DFT results

According to GGA-PBE, copper at the germanium position (CuGe) in GeMgSSe (Pmm2, no. 25) (1 of 8 replaced) has a unit-cell edge length a of 3.852 Å, a b lattice parameter of 5.384 Å, a lattice constant c of 3.949 Å, a ⟨d⟩ from the doped site to its 6 NNs of 2.789 Å and a change in average atomic volume of -1.400 %.

At the r²SCAN level, antimony at the tin position (SbSn) (site 2 of 2) in PbSn4Te5 (I4/mmm, no. 139) (25% Sb substitution) (remark: doubtful: the cells may differ in a second way, such as a distortion that only some of them made, so their differences needn't come from the stated change) shows a unit-cell edge length a of 4.536 Å, a lattice constant c of 31.91 Å, a ⟨d⟩ from the doped site to its 6 NNs of 3.182 Å and a change in average atomic volume of -0.216 %.

At the PBE+D3(BJ) level, Hf5S8Se2 (P-3m1, no. 164) shows a unit-cell edge length a of 3.626 Å and a lattice constant c of 29.06 Å.

At the GGA-PBE level, Sn substituting for Bi in YBi2O4Cl (P4/mmm) (1 in 8) shows a unit-cell edge length a of 3.893 Å, a lattice constant c of 9.033 Å, a ⟨d⟩ from the doped site to its 4 NNs of 2.141 Å and a change in average atomic volume of -0.690 %.

At the PBE+D3(BJ) level, Sn2S3Se (Pm, no. 6) shows a unit-cell edge length a of 6.418 Å, a b lattice parameter of 3.711 Å, a lattice constant c of 11.79 Å, a mass per unit volume of 4.880 g/cm3, a mean NN distance of 2.607 Å and a β angle of the conventional unit cell of 90.36 °.

According to GGA-PBEsol, Ga3B4As7 (Cm) has a unit-cell edge length a of 6.296 Å, a b lattice parameter of 3.635 Å and a lattice constant c of 21.27 Å.

According to GGA-PBEsol, Nb2WCN2 (Amm2, no. 38) has a unit-cell edge length a of 2.848 Å, a b lattice parameter of 2.935 Å and a lattice constant c of 15.21 Å.

At the r²SCAN level, gallium at the silicon position (GaSi) in Si4C3Ge (P-43m, no. 215) (1 of 32 replaced) shows a unit-cell edge length a of 4.666 Å, a ⟨d⟩ from the doped site to its 4 NNs of 2.145 Å and a change in average atomic volume of 0.333 %.

At the PBE+D3(BJ) level, TaMoS4 (P-6m2, no. 187) (-1.2% biaxial strain in the (0001) plane) shows a unit-cell edge length a of 3.188 Å and a lattice constant c of 12.05 Å.

At the GGA-PBEsol level, LiNbS3 (R-3) shows a unit-cell edge length a of 6.151 Å, a lattice constant c of 17.39 Å, a mass per unit volume of 3.429 g/cm3, a mean NN distance of 2.368 Å and a shortest interatomic contact of 2.330 Å.

According to GGA-PBEsol, ScNbSiGe (Pmc2_1, no. 26) has a unit-cell edge length a of 3.764 Å, a b lattice parameter of 5.179 Å, a lattice constant c of 6.787 Å, a mass per unit volume of 5.988 g/cm3, a mean NN distance of 2.567 Å and a shortest interatomic contact of 2.496 Å.

According to GGA-PBEsol, AuNiPdSn (P3m1, no. 156) has a unit-cell edge length a of 3.990 Å, a lattice constant c of 5.155 Å, a mass per unit volume of 11.23 g/cm3, a mean NN distance of 2.510 Å and a shortest interatomic contact of 2.489 Å.

At the LDA level, Ga substituting for Sn in SnSi2CGe2 (P3m1) (1 in 4) shows a unit-cell edge length a of 3.720 Å, a lattice constant c of 9.289 Å, a ⟨d⟩ from the doped site to its 3 NNs of 2.160 Å and a change in average atomic volume of -2.228 %.

According to GGA-PBEsol, LiCd (R-3m, no. 166) has a unit-cell edge length a of 3.000 Å and a lattice constant c of 14.37 Å.

At the GGA-PBE level, Al2Ga3P5 (I-4m2) shows a unit-cell edge length a of 3.897 Å, a lattice constant c of 27.52 Å, a mass per unit volume of 3.321 g/cm3, a mean NN distance of 2.384 Å and a shortest interatomic contact of 2.381 Å.

At the r²SCAN level, indium at the silicon position (InSi) (next to 4 Si) in Si5C3 (P-43m, no. 215) (1 of 20 replaced) shows a unit-cell edge length a of 4.669 Å, a ⟨d⟩ from the doped site to its 4 NNs of 2.373 Å and a change in average atomic volume of 1.583 %.

According to PBE+D3(BJ), black arsenic has a unit-cell edge length a of 3.751 Å, a b lattice parameter of 10.83 Å, a lattice constant c of 4.274 Å, a mass per unit volume of 5.730 g/cm3, a mean NN distance of 2.490 Å and a mean interlayer d-spacing of 5.417 Å. In experiments on it, a = 3.64, b = 11.09, c = 4.46 Å (orthorhombic black-phosphorus type, X-ray diffraction, on the paper's own axes) and the density is 5.577 g/cm³ (arsenolamprite (orthorhombic, black phosphorus type), calculated from X-ray cell, natural mineral).

According to GGA-PBE, In5P4As (R3m) has a unit-cell edge length a of 4.246 Å, a lattice constant c of 51.98 Å, a mass per unit volume of 4.744 g/cm3, a mean NN distance of 2.588 Å and a shortest interatomic contact of 2.579 Å.

At the GGA-PBEsol level, PdNi (P-6m2, no. 187) shows a unit-cell edge length a of 2.656 Å and a lattice constant c of 4.173 Å.

According to GGA-PBEsol, SiGe (Cm, no. 8) has a unit-cell edge length a of 9.553 Å, a b lattice parameter of 3.918 Å, a lattice constant c of 15.21 Å and a β angle of the conventional unit cell of 108.3 °.

According to GGA-PBEsol, YScGa4N6 (Cm, no. 8) has a unit-cell edge length a of 5.805 Å, a b lattice parameter of 10.08 Å, a lattice constant c of 5.198 Å and a β angle of the conventional unit cell of 90.15 °.

According to GGA-PBEsol, Nb4C3 (R3m) has a unit-cell edge length a of 3.116 Å, a lattice constant c of 30.48 Å, a mass per unit volume of 7.922 g/cm3, a mean NN distance of 2.182 Å and a shortest interatomic contact of 2.135 Å.

According to r²SCAN+D3(BJ), hafnium tetrachloride (P2/c, no. 13) has a unit-cell edge length a of 6.287 Å, a b lattice parameter of 7.317 Å, a lattice constant c of 6.169 Å, a mass per unit volume of 3.964 g/cm3, a mean NN distance of 2.368 Å and a β angle of the conventional unit cell of 109.0 °. Experiment gives it a = 6.327, b = 7.377, c = 6.2 Å (diffraction, on the paper's own axes) and a density of 3.9 g/cm³.

According to r²SCAN, AgVOSe (Pmm2, no. 25) has a unit-cell edge length a of 3.515 Å, a b lattice parameter of 3.856 Å and a lattice constant c of 5.482 Å.

At the GGA-PBE level, nickel at the cobalt position (NiCo) (14-fold site) in Fe3Co2Pt (P2/m, no. 10) (12.5% Ni substitution) (remark: doubtful: the cells may differ in a second way, such as a distortion that only some of them made, so their differences needn't come from the stated change) shows a unit-cell edge length a of 6.494 Å, a b lattice parameter of 2.768 Å, a lattice constant c of 8.490 Å, a ⟨d⟩ from the doped site to its 14 NNs of 2.692 Å and a change in average atomic volume of -0.174 %.

At the PBE+D3(BJ) level, oxygen at the bromine position (OBr) in Cd2Cl3Br (P3m1, no. 156) (1 of 4 replaced) shows a unit-cell edge length a of 3.860 Å, a lattice constant c of 11.93 Å, a ⟨d⟩ from the doped site to its 3 NNs of 2.288 Å and a change in average atomic volume of -1.351 %.

At the rev-vdW-DF2 level, SnBiSbTe4 (R3m, no. 160) shows a unit-cell edge length a of 4.406 Å, a lattice constant c of 41.66 Å, a mass per unit volume of 6.827 g/cm3, a mean NN distance of 3.104 Å and a mean interlayer d-spacing of 13.89 Å.

At the GGA-PBEsol level, YSc2InN4 (R-3m, no. 166) shows a unit-cell edge length a of 3.277 Å and a lattice constant c of 31.69 Å.

According to GGA-PBEsol, ZnGePAs (R3m, no. 160) has a unit-cell edge length a of 3.919 Å, a lattice constant c of 19.11 Å, a mass per unit volume of 4.780 g/cm3, a mean NN distance of 2.347 Å and a shortest interatomic contact of 2.286 Å.

According to r²SCAN, potassium zirconate (Pnma, no. 62) has a unit-cell edge length a of 5.884 Å, a b lattice parameter of 10.45 Å and a lattice constant c of 6.956 Å. In the lab, it shows a = 5.93, b = 10.48, c = 7.03 Å (diffraction, on the paper's own axes).

At the GGA-PBE level, TiCrSe2 (P-3m1) shows a unit-cell edge length a of 3.671 Å, a lattice constant c of 6.199 Å, a mass per unit volume of 5.917 g/cm3, a mean NN distance of 2.623 Å and a shortest interatomic contact of 2.620 Å.

According to LDA, tellurium at the arsenic position (TeAs) in Ga2AsBi (R3m, no. 160) (1 of 13 replaced) has a unit-cell edge length a of 4.216 Å, a lattice constant c of 20.75 Å, a ⟨d⟩ from the doped site to its 4 NNs of 2.749 Å and a change in average atomic volume of 1.500 %.